crystal; space group; theory; remark; result; observed
Cu3Ni; Pm-3m, no. 221; PET-OMat-S (machine-learned potential); -; "VRH shear modulus G 58.62 GPa; Young's modulus (Voigt–Reuss–Hill average) 156.4 GPa; C11 196.6 GPa; C12 137.6 GPa; C44 92.56 GPa; ν (Hill average) 0.334"; -
W2VSi3; Cm; PET-OMAD-S (machine-learned potential); -; "VRH shear modulus G 113.6 GPa; Young's modulus (Voigt–Reuss–Hill average) 288.3 GPa; ν (Hill average) 0.269; isotropic aggregate VP 5.977 km/s; polycrystalline shear wave velocity 3.360 km/s; Debye characteristic temperature from elastic data 463.7 K"; -
CoPtNi6; P4/mmm; EAM (force field); -; "VRH shear modulus G 74.81 GPa; Young's modulus (Voigt–Reuss–Hill average) 198.9 GPa; C11 252.8 GPa; C12 167.8 GPa; C13 166.8 GPa; C33 242.4 GPa"; -
yttrium monoaluminate; R-3c, no. 167; r2SCAN; doubtful: the cell is unstable against strain in DFT; "VRH shear modulus G 127.8 GPa; Young's modulus (Voigt–Reuss–Hill average) 319.3 GPa; C11 399.1 GPa; C12 169.2 GPa; C13 96.01 GPa; C33 396.1 GPa"; -
fcc copper; -; PET-OMat-S (machine-learned potential); -; "VRH shear modulus G 48.91 GPa; Young's modulus (Voigt–Reuss–Hill average) 131.9 GPa; C11 177.8 GPa; C12 128.9 GPa; C44 77.50 GPa"; shear modulus = 44 GPa (approximate), Young's modulus = 129.8 GPa (isotropic), C11 = 168.4 GPa (cubic, single crystal, 298 K), C12 = 121 GPa (single crystal, 300 K), C44 = 75.3 GPa (cubic, single crystal, 298 K, adiabatic)
NiCoB2; Pmn21, no. 31; PET-OMat-S (machine-learned potential); -; "VRH shear modulus G 122.4 GPa; Young's modulus (Voigt–Reuss–Hill average) 320.1 GPa"; -
Cd2SeTe; R3m, no. 160; bond-order (force field); -; "VRH shear modulus G 17.63 GPa; Young's modulus (Voigt–Reuss–Hill average) 46.63 GPa; total energy with respect to the P3m1 structure -0.24 meV/atom; ν (Hill average) 0.322; isotropic aggregate VP 3.393 km/s; polycrystalline shear wave velocity 1.737 km/s"; -
CuAu-ordered AISe; -; PBEsol; doubtful; "VRH shear modulus G 13.35 GPa; Young's modulus (Voigt–Reuss–Hill average) 37.07 GPa; C11 77.49 GPa; C12 37.68 GPa; C13 49.40 GPa; C33 68.23 GPa"; -
MgCd2Se3; P63mc; AM05; -; "VRH shear modulus G 15.05 GPa; Young's modulus (Voigt–Reuss–Hill average) 40.84 GPa; C11 68.98 GPa; C12 40.02 GPa; C13 34.19 GPa"; -
lutetium monosulfide; P63/mmc, no. 194; PET-MAD-S 1.6 (machine-learned potential); -; "VRH shear modulus G 59.74 GPa; Young's modulus (Voigt–Reuss–Hill average) 149.9 GPa; ΔE relative to the B1 phase 154.7 meV/atom"; -
γ-nickel; -; EAM (force field); -; "VRH shear modulus G 85.47 GPa; Young's modulus (Voigt–Reuss–Hill average) 221.3 GPa; C11 244.4 GPa; C12 147.1 GPa; C44 124.7 GPa; ν (Hill average) 0.295"; shear modulus = 78 GPa (approximate), Young's modulus = 206 GPa (293 K), C11 = 247 GPa (fcc, 300 K), C12 = 147.3 GPa (single crystal, 293 K, adiabatic), C44 = 125 GPa (cubic, single crystal, 298 K), Poisson's ratio = 0.31 (polycrystal, 295 K)
Sc7InN8; R-3m, no. 166; PET-OMat-S (machine-learned potential); -; "VRH shear modulus G 134.1 GPa; Young's modulus (Voigt–Reuss–Hill average) 326.5 GPa; C11 390.5 GPa; C12 99.87 GPa; C13 90.12 GPa; C33 390.6 GPa"; -
Cu2InAlO4; P2/m; SevenNet-0 (machine-learned potential); -; "VRH shear modulus G 41.41 GPa; Young's modulus (Voigt–Reuss–Hill average) 113.2 GPa"; -
TaVCo4; F-43m, no. 216; MACE-MPA-0 (machine-learned potential); -; "VRH shear modulus G 65.33 GPa; Young's modulus (Voigt–Reuss–Hill average) 176.1 GPa; C11 275.7 GPa; C12 150.9 GPa; C44 67.35 GPa"; -
WMoS2Te2; P-6m2, no. 187; PBE+D3(BJ); doubtful; "VRH shear modulus G 44.87 GPa; Young's modulus (Voigt–Reuss–Hill average) 106.6 GPa; C11 191.8 GPa; C12 40.77 GPa; C13 12.91 GPa; C33 67.92 GPa"; -
wurtzite lanthanum mononitride; P63mc, no. 186; r2SCAN; -; "VRH shear modulus G 20.91 GPa; Young's modulus (Voigt–Reuss–Hill average) 58.16 GPa; C11 130.7 GPa; C12 101.5 GPa; C13 80.51 GPa"; -